{"formula": "GeSn2Te3", "sg": "#164", "xc": "optB88-vdW", "volume [Å³ per atom]": 32.4}
{"formula": "MnMoNbTa", "sg": "#44", "xc": "GGA-PBEsol", "volume [Å³ per atom]": 15.1}
{"formula": "HfO4Zr", "sg": "#115", "xc": "vdW-DF3-opt2", "volume [Å³ per atom]": 11.2}
{"formula": "Mo3S2SeTe3", "sg": "Cm", "xc": "r²SCAN+D3(BJ)", "volume [Å³ per atom]": 22.1}
{"formula": "O3PbSr", "sg": "#12", "xc": "r²SCAN", "volume [Å³ per atom]": 16.5, "observed": "O3PbSr (Pnma): volume = 14.54 Å³/atom (diffraction)"}
{"formula": "GeSi4Sn", "sg": "#8", "xc": "GFN1-xTB (tight binding)", "volume [Å³ per atom]": 23.7}
{"formula": "As4Ga4SZn", "sg": "#160", "xc": "PET-OMAD-S (machine-learned potential)", "volume [Å³ per atom]": 22.1}
{"formula": "Al2BGa2P5", "sg": "#160", "xc": "r²SCAN", "volume [Å³ per atom]": 18.7}
{"formula": "Ni2Si2Zr", "sg": "#139", "case": "biaxially strained by +2.4% in the (001) plane", "xc": "HISS", "volume [Å³ per atom]": 13.6, "observed": "unstrained Ni2Si2Zr (I4/mmm): volume = 13.61 Å³/atom (diffraction)"}
{"formula": "HfAuIn", "sg": "F-43m", "case": "-1% biaxial strain in the (001) plane", "xc": "PET-OMat-S (machine-learned potential)", "volume [Å³ per atom]": 22.3}
{"formula": "Al8Sr3Y", "sg": "#156", "xc": "GGA-PBEsol", "volume [Å³ per atom]": 22.1}
{"formula": "Cl2LiO4Sb3", "sg": "#38", "case": "biaxially strained by +2% in the (100) plane", "xc": "r²SCAN", "volume [Å³ per atom]": 17.1}
{"formula": "CaCu4P2", "sg": "#166", "xc": "AM05", "volume [Å³ per atom]": 14.3}
{"formula": "beta-GaS", "xc": "LDA", "volume [Å³ per atom]": 20.7, "observed": "volume = 21.57 Å³/atom (diffraction)"}
{"formula": "AgAu2Zn", "sg": "#123", "xc": "HSE", "volume [Å³ per atom]": 16.7}
{"formula": "B4Ni", "sg": "#166", "case": "biaxially strained by -2% in the (0001) plane", "xc": "r²SCAN", "volume [Å³ per atom]": 7.1}
{"formula": "OsAsSe", "sg": "P21/c", "xc": "PET-MAD-S 1.6 (machine-learned potential)", "volume [Å³ per atom]": 17.9}
{"formula": "Mo2Nb", "sg": "#123", "xc": "LDA", "volume [Å³ per atom]": 15.6}
{"formula": "MoV4W", "sg": "#216", "xc": "r²SCAN", "volume [Å³ per atom]": 14.1}
{"formula": "AlIn3P4", "sg": "#160", "xc": "r²SCAN+SOC", "volume [Å³ per atom]": 24.4}
{"formula": "Br5Rb4Tl", "sg": "#79", "xc": "HSE", "volume [Å³ per atom]": 41.6}
{"formula": "Ga2HfLaPd2", "sg": "#164", "xc": "GGA-PBEsol", "volume [Å³ per atom]": 19.6}
{"formula": "PdPtGeSi", "sg": "Pmc21", "xc": "GGA-PBEsol", "volume [Å³ per atom]": 15.4}
{"formula": "Ba2Bi2O2STe2", "sg": "#12", "xc": "HSE", "volume [Å³ per atom]": 28.5}
{"formula": "Nb5W", "sg": "Cmmm", "xc": "r²SCAN-L", "volume [Å³ per atom]": 17.7}
{"formula": "Ge4HfNb2V4Zr", "sg": "#107", "xc": "r²SCAN", "volume [Å³ per atom]": 15.9}
{"formula": "Mo3Rh", "sg": "Immm", "xc": "HSE", "volume [Å³ per atom]": 15.0}
{"formula": "BrCsF3OTa", "sg": "#1", "xc": "HSE06+D3(BJ)", "volume [Å³ per atom]": 22.2}
{"formula": "LaMn2Ge2N", "sg": "Cmmm", "case": "+1% biaxial strain in the (001) plane", "xc": "r²SCAN", "volume [Å³ per atom]": 16.2}
{"formula": "NiPtTiZn", "sg": "#119", "xc": "vdW-DF-cx", "volume [Å³ per atom]": 13.5}
{"formula": "F6IrRb", "sg": "#166", "xc": "SevenNet-0 (machine-learned potential)", "volume [Å³ per atom]": 17.4}
{"formula": "CuGaSeTe", "sg": "#9", "xc": "LDA", "volume [Å³ per atom]": 23.3}